Simulation summary

We ran r²SCAN+U on olivine FeO₄P and found that its bulk modulus B0 is 61 GPa. When FeO4P (P3121) is measured, the bulk modulus is 24.2 GPa (high-pressure neutron powder diffraction). We ran r2SCAN on AlCuSe₄Zn₂ (space group I-42m) and found that its bulk modulus B0 is 68 GPa. When 24R-CSi is calculated with r2SCAN, the bulk modulus B0 is 228 GPa. When CSi (phase not stated) is measured, the bulk modulus is 230.2 GPa (Birch-Murnaghan fit to 68.4 GPa with K0' = 4, diamond anvil cell compression). When Al₃Cr (space group I4/mmm) is calculated with r2SCAN, the bulk modulus B0 is 101 GPa.